GaInS2 [P4/mmm, tetragonal] / DFT-PBE (remark: without LO-TO splitting) / highest phonon wavenumber at q = 0 (without LO–TO splitting): 231 cm^-1
TiHfN2 [P-6m2, hexagonal] / DFT-PBE / E_f: -1.64 eV/atom
Ti2CaBaO6 [P4/mmm, tetragonal], (001) plane strained biaxially by +1.5% / rigid-ion Morse (force field) / E_strained − E_unstrained: 4.146 meV/atom / avg. in-plane stress (+ = tension): 3.580 GPa
Cd6SSe4Te [P3m1, trigonal] / DFT-r2SCAN / calculated Eg^dir: 0.385 eV
rock-salt ScS [Fm-3m] / DFT-PBE / unit-cell edge length a: 5.222 angstrom / ρ: 3.592 g/cc / average nearest-neighbor distance: 2.611 angstrom; vs experiment: a = 5.165 Å (NaCl type), density 3.66 g/cm³ (x-ray)
WSSe [P-3m1, trigonal] / GFN1-xTB (tight binding) / GH: 38.44 GPa / polycrystalline Young's modulus (Hill): 94.75 GPa / stiffness matrix element C11: 194.0 GPa / stiffness matrix element C12: 29.75 GPa / stiffness matrix element C13: 13.56 GPa
tetragonal SiS2 [I-42d, tetragonal] / PET-OMat-S+D3(BJ) (machine-learned potential) / lowest zone-centre optic mode frequency (negative when imaginary): 122.9 cm^-1
SnHf3O8 [P-4m2, tetragonal] / DFT-PBEsol / calculated band gap: 2.61 eV
AlB2-type HfB2 [P6/mmm, hexagonal] / DFT-PBEsol / B0: 266 GPa; vs experiment: bulk modulus 282 GPa (powder, radial X-ray diffraction under pressure)
Ba2EuGd4O9 [R3] / PBE+U / net magnetic moment μ: 2.19 μB per atom
LaTeCl [P4/nmm, tetragonal], -2.4% uniaxial strain parallel to [110] / DFT-r2SCAN / mean atomic volume: 28.4 A^3/atom
WTe2, sheet / DFT-r2SCAN / N(E) within ~0.2 eV of EF: 0.140 states/eV per atom
Zn2STe [P3m1], at 1.5 GPa / DFT-PBEsol (remark: without LO-TO splitting) / highest phonon wavenumber at q = 0 (without LO–TO splitting): 319 cm^-1
ReMoP2 [P-3m1, trigonal] / DFT-PBE / stiffness matrix element C33: 457.9 GPa / stiffness matrix element C44: 203.2 GPa
Nb2TaTi [Pmmm, orthorhombic] / DFT-PBEsol / E_f: 0.03 eV/atom
BaSrTi2O6 [Amm2] / rev-vdW-DF2 / calculated band gap: 2.04 eV; vs experiment: Ba0.5Sr0.5TiO3 (alloy, Pm-3m): optical gap 3.05 eV (film, spin-coated at 5500 rpm on Si(100), annealed 850 C, reflectance Tauc plot)